DFT results

At the r2SCAN level, the actinium zinc vanadium nitride AcZn2VN4 in I-42m ([001] axis strained uniaxially by -1%) shows a frequency of the lowest Γ-point optical mode (negative values denote imaginary frequencies) of 139.1 cm-1, an average high-frequency dielectric constant of 8.139 and a zero-frequency electronic refractive index (directional average) of 2.853. At the MACE-MPA-0+D3(BJ) (machine-learned potential) level, In2TeS4 in C2/m ((001) plane strained biaxially by -2.25%) shows a frequency of the lowest Γ-point optical mode (negative values denote imaginary frequencies) of 39.06 cm-1. At the r2SCAN+rVV10 level, Sn2Pd2Se5S in Cm shows an enthalpy of formation of -0.39 eV atom⁻¹. At the r2SCAN+SOC level, the cesium neodymium oxide CsNdO2 in R-3m (pressurized to 8 GPa) shows a largest on-site spin moment of 2.646 μ_B and a maximum magnitude of the site-projected orbital moment of 0.565 μ_B. At the SCAN level, zinc silicon arsenide in R3m (pressurized to 1.5 GPa) shows an electronic density of states near the Fermi level (within about 0.2 eV) of 0.109 states/eV per atom. At the SCAN+rVV10 level, Rb2LaScS4 in P-3m1 (remark: doubtful) shows a harmonic average of the effective mass of holes over crystal directions of 2.187 m₀. According to AM05, the scandium cobalt nickel boride ScCoNiB2 in I-4m2 has an electronic density of states near the Fermi level (within about 0.2 eV) of 0.409 states/eV per atom. At the CAM-B3LYP level, the cadmium zinc scandium oxide CdZnSc4O8 in F-43m (using the CdZnIn4O8 cell parameters) shows a computed lowest direct bandgap of 7.573 eV. According to PET-MAD-S 1.6 (machine-learned potential), the tungsten zirconium carbide WZrC2 in R-3m has a volume per atom of 11.5 Å3/atom. At the HSE06 level, BeZn4S5 in I-4m2 (+2.4% biaxial strain in the (001) plane, other dimensions held) shows a computed band gap E_g of 3.47 eV. At the vdW-DF3-opt1 level, ScZrCu6 in P4/mmm shows an electronic density of states near the Fermi level (within about 0.2 eV) of 0.885 states/eV per atom. At the SevenNet-l3i5 (machine-learned potential) level, wurtzite beryllium oxide in P63mc shows a volume per atom of 7.0 Å3/atom. When BeO (P63mc) is measured, the volume is 6.90 Å³/atom (diffraction). According to PBEsol, ZnMg4S2Te2Se in Cm has a static k value of 8.2. At the r2SCAN+D3(BJ)-ATM level, beryllium telluride in P42/mnm shows an enthalpy of formation of -0.38 eV atom⁻¹. At the SOGGA level, the strontium palladium platinum oxide SrPdPt2O6 in Cmmm ((100) plane strained biaxially by +3%) shows an electronic density of states near the Fermi level (within about 0.2 eV) of 0.301 states/eV per atom, an elastic strain energy of 18.02 meV/atom and an average in-plane stress (σ_xx + σ_yy)/2 (tensile > 0) of 7.717 GPa. According to PBEsol, the Pt-Ag compound PtAg5 in P-6m2 has a bulk resistivity × MFP, basal plane of 7.636 10⁻¹⁶ Ω m², a ρλ product along [001] of 15.32 10⁻¹⁶ Ω m², a Poisson's ratio (Voigt–Reuss–Hill average) of 0.351, a longitudinal sound speed in the polycrystalline material of 4.044 km/s, a S-wave velocity of the polycrystalline material of 1.936 km/s and a Debye temperature derived from elastic moduli of 255.9 K. According to vdW-DF2, 3R-indium monoselenide (under +1.12% shear between [1-100] and [11-20]) (remark: without LO-TO splitting) has a top zone-centre optical mode of 195 cm-1. Experimentally, unstrained InSe (gamma (layered), R3m) has a highest zone-centre phonon of 227 cm⁻¹ (Raman). According to LDA, CuPb2P3 in Imm2 has a computed band gap E_g of 0.00 eV. At the BEEF-vdW level, the gallium scandium aluminum oxide Ga6ScAlO12 in R-3 shows a harmonic average of the effective mass of holes over crystal directions of 2.547 m₀, a polycrystalline shear modulus in the Voigt-Reuss-Hill approximation of 65.76 GPa, a Hill-averaged Young's modulus of 176.1 GPa, a C11 of 268.8 GPa, a C12 of 131.3 GPa and a C13 of 144.3 GPa. According to r2SCAN, the beryllium zinc cadmium sulfide BeZn2CdS4 in P-42m has a volume per atom of 19.5 Å3/atom. At the HSE06 level, epsilon-SnCu3 in Pmmn ((010) plane strained biaxially by -3.6%) shows a volume per atom of 14.2 Å3/atom. As measured, unstrained SnCu3 (Pmmn) has a volume of 14.05 Å³/atom (diffraction). At the r2SCAN+D3(BJ)-ATM level, the Nb-Cu-Al compound NbCu2Al in P63/mmc shows an electronic density of states near the Fermi level (within about 0.2 eV) of 0.289 states/eV per atom. According to r2SCAN, Bi3SbO8 in P-1 has an average distance between Sb and its 4 nearest neighbours of 1.989 angstrom. At the WC level, TiSi2C3 in P3m1 (remark: doubtful) shows an electron effective mass of 0.97 m₀. According to PBEsol, the Ti-V-Mo compound TiV2Mo in Fm-3m (remark: doubtful) has an intrinsic resistivity at 300 K of 30.3 μΩ·cm. At the HSE06 level, CdRb2GeS4 in I-4 shows a computed lowest direct bandgap of 3.292 eV, a harmonic average of the effective mass of holes over crystal directions of 1.320 m₀, a polycrystalline shear modulus in the Voigt-Reuss-Hill approximation of 8.83 GPa, a Hill-averaged Young's modulus of 23.91 GPa, a C11 of 60.68 GPa and a C12 of 22.17 GPa. According to r2SCAN, thortveitite-type cobalt pyroarsenate (pressurized to 5 GPa) (remark: without LO-TO splitting) has a top zone-centre optical mode of 1026 cm-1. At the LDA level, the tantalum tungsten molybdenum nitride Ta2W2MoN5 in P3m1 ([0001] axis strained uniaxially by +0.8%) shows a volume per atom of 10.2 Å3/atom. At the PBEsol level, the Hf-Ru-Co compound Hf4RuCo in I422 shows a computed band gap E_g of 0.00 eV. According to PBEsol, the Au-Ni-Zn compound AuNi2Zn in I-4m2 has a C13 of 164.8 GPa, a C33 of 231.5 GPa, a C44 of 78.41 GPa, an intraband plasma frequency ω_p (isotropic average) of 4.691 eV, a free-carrier plasma energy in the ab plane of 4.516 eV and an unscreened plasma frequency along c of 5.023 eV. According to r2SCAN+SOC, HfScRh2Cu2Si4 in C222 has a volume per atom of 14.7 Å3/atom. At the OFR2 level, Ta4VN5 in P-6m2 shows an electronic density of states near the Fermi level (within about 0.2 eV) of 0.049 states/eV per atom.